C4H8Cl2CuN2O4 (C2/c): theory against experiment

Volume. Calculations give 10.34 Å³/atom with r²SCAN+rVV10. Experiment gives 10.62 Å³/atom (150 K, diffraction).